Calculated properties

## FeSi-type chromium monosilicide
DFT (PBEsol) results
bulk modulus B: 222 GPa

## lithium fluorosilicate [P-31m]
DD-RSH-CAM results
calculated min. direct gap: 16.21 eV

## SrInGeH [P3m1]
MGGAC results
calculated min. direct gap: 1.592 eV

## Ga<sub>3</sub>AlPAs<sub>3</sub> [Amm2]
hybrid DFT (HSE06) results
a-axis length: 3.981 Å
cell parameter along the b axis: 7.961 Å
cell parameter along the c axis: 11.25 Å
theoretical density: 4.581 g cm⁻³
mean nearest-neighbor separation: 2.416 Å
shortest center-to-vertex distance in the Ga coordination polyhedron: 2.393 Å

## Sc<sub>2</sub>TaAsO<sub>8</sub> [Cmmm]
DFT (PBEsol) results
m<sub>h</sub>* (harmonic average over directions): 2.113 m0
polycrystalline shear modulus in the Voigt-Reuss-Hill approximation: 100.9 GPa
Young's modulus (Voigt–Reuss–Hill average): 259.1 GPa
ν (Hill average): 0.284
longitudinal sound speed in the polycrystalline material: 7.541 km/s

## Li<sub>4</sub>CuNBr<sub>2</sub> [Immm]
DFT (LDA) results
remark: doubtful: it includes the strain energy of another functional's geometry
enthalpy of formation: -1.12 eV per atom

## HfPdAgCd [F-43m]
hybrid DFT (HSE06) results
elastic stiffness coefficient c<sub>44</sub>: 64.31 GPa
ν (Hill average): 0.373

## Pt<sub>3</sub>Al [I4/mcm]
LAK results
enthalpy of formation: -0.69 eV per atom
experimental value: Pt3Al (P4/mbm): formation enthalpy -280 kJ/mol (quoted from the de Boer 1988 and Pretorius 1991 compilations)

## AgTlSe [Pnma], on the lattice of AgTlTe
hybrid DFT (HSE06) results
calculated band gap: 0.00 eV

## TaZnGa2 [P4/mmm]
DFT (PBEsol) results
softest optical mode frequency at q = 0 (negative if unstable): 120.9 cm^-1
phonon-induced electrical resistivity parallel to the basal plane at 300 K: 21.34 uOhm cm
e-ph resistivity at 300 K (I ∥ c): 19.31 uOhm cm
electron-phonon coupling strength λ: 0.844
electron mean free path at 300 K: 4.755 nm

## Ga<sub>2</sub>Al<sub>2</sub>P<sub>3</sub>Sb [P3m1]
DFT (PBEsol) results
elastic stiffness coefficient c<sub>44</sub>: 32.13 GPa
ν (Hill average): 0.281
Vickers hardness (empirical model): 5.744 GPa
longitudinal sound speed in the polycrystalline material: 5.722 km/s
transverse sound velocity v<sub>t</sub> of the polycrystalline aggregate: 3.158 km/s
Debye temperature from elastic wave velocities: 372.7 K

## V3PtN [Pm-3m]
SevenNet-0 (machine-learned potential) results
softest optical mode frequency at q = 0 (negative if unstable): 69.88 cm^-1